First-principles data

Compound & Symmetry & Case & Theory & Remark & Result & experiment \\
\hline
CaTiO3 & R3m & - & AM05 & - & volume 11.5 Å³/atom & CaTiO3 (Pnma): volume = 11.18 Å³/atom (298 K, diffraction) \\
MgGeO2 & Amm2 & - & LDA & - & mean electron effective mass 0.35 m_e & - \\
MnPtPd2Co4 & Pmmm & - & MACE-MPA-0 (machine-learned potential) & - & bulk modulus 174 GPa & - \\
In4Ga2Sb3As3 & Cm & - & PET-MAD-S 1.6 (machine-learned potential) & - & bulk modulus 50 GPa & - \\
TaSbO5 & P2/m & - & PBEsol & - & transverse speed of sound in a polycrystal 3.231 km/s; elastic Debye temperature 449.1 K & - \\
PtCuAl5 & Cm & - & PBEsol & - & volume 15.2 Å³/atom & - \\
In3Li5O4 & C2/m & - & PBE & - & volume 14.0 Å³/atom & - \\
CrTi6C4Ge & P-6m2 & - & PBEsol & doubtful: the run may have ended in a false, metastable or unconverged electronic or spin state & net magnetic moment 0.00 μB/atom & - \\
PtNiGa2 & P4/mmm & - & PET-OMat-S (machine-learned potential) & - & elastic constant C11 147.4 GPa; elastic constant C12 149.5 GPa; elastic constant C13 151.8 GPa; elastic constant C33 172.3 GPa; elastic constant C44 48.18 GPa & - \\
Nd2NiO4 & Fmmm & external pressure of 5 GPa & r²SCAN & - & net magnetic moment 0.00 μB/atom & - \\
SrCeO3 & P3m1 & (0001) biaxial strain, ε_∥ = +2.4%, ε_⊥ = 0 & B3LYP & - & computed band gap 3.50 eV & - \\
Cu2H & C2/m & - & vdW-DF-cx & doubtful: it includes the strain energy of another functional's geometry & formation energy 0.09 eV/atom & - \\
GeSiO4 & Cmmm & external pressure of 3 GPa & r²SCAN & - & mean electron effective mass 0.37 m_e & - \\
CsCl-type NiMn & - & - & PBEsol & - & net magnetic moment 2.15 μB/atom & - \\
cubic BaTiO3 & Pm-3m & +1% uniaxial strain along [110] & rev-vdW-DF2 & - & mean electron effective mass 0.57 m_e & unstrained BaTiO3 (phase not stated): electron mass = 10 m_e (smallest effective mass, slightly oxygen-deficient) \\
CrNbO4 & I-4m2 & - & r²SCAN & - & largest spin moment on one atom 2.851 μB & - \\
PbCdBr4 & - & sheet, +0.5% biaxial strain in its plane & HSE06 & - & computed smallest direct gap 4.579 eV & - \\
Ru5CuAl6 & Cmmm & -3.6% [001] uniaxial strain & PBEsol & - & longest distance from Al to its first shell of neighbours 3.134 Å; mean transverse strain 1.089 % & - \\
Ag2LiScCl6 & Fm-3m & - & r²SCAN & - & mean electron effective mass 0.39 m_e & - \\
SnSiO4 & P-3m1 & - & rigid-ion Morse (force field) & - & shear modulus (Hill average) 26.78 GPa; Young's modulus (Hill average) 73.23 GPa; elastic constant C11 120.9 GPa; elastic constant C12 64.16 GPa; elastic constant C13 70.32 GPa; elastic constant C33 201.4 GPa & - \\
AgP2 & P21/c & - & PBE0 & - & computed band gap 1.99 eV & - \\
NiAs-type NbS & - & - & r²SCAN & without LO-TO splitting & highest zone-center phonon frequency 379 cm-1 & - \\
CuCrO2 & C2/m & +1.6% [001] uniaxial strain & r²SCAN & - & hole mass (harmonic mean over directions) 1.575 m_e; largest spin moment on one atom 2.802 μB & CuCrO2 (R-3m): ordered moment = 2.8 μB (for Cr, give or take 0.2, the largest moment of an elliptical helix, at 5 K, by neutron diffraction, on a single crystal) \\
antiperovskite MnFe3N & - & -3% [110] uniaxial strain, lateral dimensions fixed & PBEsol & doubtful & net magnetic moment 0.39 μB/atom & - \\